When substitutional Rb on the Cs site (Rb_Cs) in tetragonal CsO2 (1 in 8) is calculated with DFT-PBE, the lattice constant a is 4.432 Å, the lattice constant c is 7.309 Å, the mean distance from the doped site to its 10 nearest neighbours is 3.087 Å and the change in volume per atom is -1.933 %.
When Ga3AlO6 in Cm is calculated with DFT-PBEsol, the lattice constant a is 12.15 Å, the lattice constant b is 3.005 Å and the lattice constant c is 5.773 Å.
We ran DFT-PBEsol on substitutional Au on the Co site (Au_Co) (site 1 of 2) in AgAl4Co2Ni in Pmmm (25% Au) and found that its lattice constant a is 3.076 Å, its lattice constant b is 5.832 Å, its lattice constant c is 5.850 Å, its mean distance from the doped site to its 8 nearest neighbours is 2.599 Å and its change in volume per atom is 4.756 %.
We ran DFT (r2SCAN) on substitutional Al on the Si site (Al_Si) (site 3 of 3) in C4MoSi3 in P3m1 (1 in 12) and found that its lattice constant a is 3.119 Å, its lattice constant c is 10.54 Å, its mean distance from the doped site to its 4 nearest neighbours is 1.987 Å and its change in volume per atom is 0.932 %.
As measured, Ti (α, hexagonal close-packed, P63/mmc) has a density of 4.51 g/cm³ (298 K). When Ti in Cmcm is calculated with DFT-PBE, the lattice constant a is 2.933 Å, the lattice constant b is 5.081 Å, the lattice constant c is 4.642 Å, the density is 4.596 g/cm³, the mean distance to the nearest neighbour is 2.873 Å and the mean distance from Ti to its 12 nearest neighbours is 2.903 Å.
We ran DFT (LDA) on Mg6S5Se in P3m1 and found that its lattice constant a is 4.001 Å and its lattice constant c is 19.48 Å.
We ran DFT-PBEsol on CdMgTe3Zn in P63mc and found that its lattice constant a is 4.465 Å, its lattice constant c is 22.12 Å, its density is 5.086 g/cm³, its mean distance to the nearest neighbour is 2.712 Å and its shortest distance between two atoms is 2.638 Å.
We ran PBE+D3(BJ) on PTe2TiZr in R3m and found that its lattice constant a is 3.691 Å, its lattice constant c is 28.15 Å, its density is 6.378 g/cm³, its mean distance to the nearest neighbour is 2.639 Å and its mean spacing of the layers is 9.384 Å.
We ran DFT-PBEsol on substitutional Sb on the Te site (Sb_Te) in Cd2SeTe in P3m1 (1 in 9) and found that its lattice constant a is 4.427 Å, its lattice constant c is 7.326 Å, its mean distance from the doped site to its 4 nearest neighbours is 2.731 Å and its change in volume per atom is -0.264 %.
In experiments on InP (P63mc), a = 4.142, c = 6.801 Å (nanostructure, X-ray diffraction). When wurtzite InP is calculated with DFT-PBEsol, the lattice constant a is 4.149 Å and the lattice constant c is 6.811 Å.
When Pb substituting for Al (next to 1 Co) in CoAg3Al6 in P3m1 (1 in 18) is calculated with DFT-PBE, the lattice constant a is 4.336 Å, the lattice constant c is 10.66 Å, the mean distance from the doped site to its nearest neighbour is 2.611 Å and the change in volume per atom is 3.251 %.
We ran DFT-PBEsol on CuMn4 in R-3m and found that its lattice constant a is 2.450 Å, its lattice constant c is 30.50 Å, its density is 8.905 g/cm³, its mean distance to the nearest neighbour is 2.384 Å and its shortest distance between two atoms is 2.367 Å.
In the lab, CsO8P2Sb (P-3) shows a = 4.825, c = 9.226 Å (293 K, diffraction). We ran DFT (r2SCAN) on CsO8P2Sb in P-3 and found that its lattice constant a is 4.847 Å and its lattice constant c is 9.242 Å.
We ran DFT-PBEsol on Ge3V in Pm-3n and found that its lattice constant a is 5.019 Å.
When BFe (Cmcm) is measured, a = 2.951, b = 7.564, c = 2.953 Å (powder, X-ray diffraction, on the paper's own axes). When BFe (Pnma) is measured, the density is 6.75 g/cm³. When BFe in Cmcm is calculated with DFT-PBEsol, the lattice constant a is 2.839 Å, the lattice constant b is 7.396 Å, the lattice constant c is 2.949 Å, the density is 7.151 g/cm³, the mean distance to the nearest neighbour is 1.962 Å and the shortest distance between two atoms is 1.814 Å.
When AlGa2P3 in C222 is calculated with DFT-PBE, the lattice constant a is 5.509 Å, the lattice constant b is 16.50 Å and the lattice constant c is 5.507 Å.
In experiments on Al5Mo (P6322), a = 4.912, c = 8.86 Å (diffraction). In experiments on Al5Mo (phase not stated), the density is 3.981 g/cm³ (X-ray). We ran DFT-PBEsol on Al5Mo in P6322 and found that its lattice constant a is 4.879 Å, its lattice constant c is 8.827 Å, its density is 4.213 g/cm³, its mean distance to the nearest neighbour is 2.738 Å and its shortest distance between two atoms is 2.734 Å.
When NbS7SeW3 in P3m1 is calculated with r²SCAN+D3(BJ), the lattice constant a is 3.223 Å and the lattice constant c is 24.79 Å.
When substitutional W on the Fe site (W_Fe) in FeLi2Te2 in P-4m2 (25% W) is calculated with DFT-PBE (remark: not the ground state), the lattice constant a is 4.415 Å, the lattice constant c is 6.629 Å, the mean distance from the doped site to its 4 nearest neighbours is 2.712 Å and the change in volume per atom is 0.177 %.
When MgSe2Zn in Cm is calculated with DFT-PBE, the lattice constant a is 7.174 Å, the lattice constant b is 4.143 Å, the lattice constant c is 13.59 Å, the density is 4.073 g/cm³, the mean distance to the nearest neighbour is 2.520 Å and the mean distance from Se to its 4 nearest neighbours is 2.541 Å.
We ran DFT-PBE on substitutional Cd on the In site (Cd_In) (site 1 of 5) in AlIn5Sb6 in Cm (10% Cd) and found that its lattice constant a is 20.29 Å, its lattice constant b is 4.625 Å, its lattice constant c is 9.252 Å, its mean distance from the doped site to its 4 nearest neighbours is 2.824 Å and its change in volume per atom is -0.611 %.
When CGeSi2 in Cm is calculated with DFT-PBEsol, the lattice constant a is 11.59 Å, the lattice constant b is 3.417 Å and the lattice constant c is 10.04 Å.
In experiments on FeNi (P4/mmm), a = 2.533, c = 3.582 Å (diffraction). In experiments on FeNi (tetrataenite, P4/mmm), the density is 8.275 g/cm³ (calculated from cell). When tetrataenite (FeNi) is calculated with DFT-PBEsol, the lattice constant a is 2.471 Å, the lattice constant c is 3.523 Å, the density is 8.839 g/cm³, the mean distance to the nearest neighbour is 2.471 Å and the shortest distance between two atoms is 2.471 Å.
When CdS in R3m is calculated with DFT-PBE, the lattice constant a is 4.200 Å and the lattice constant c is 71.88 Å.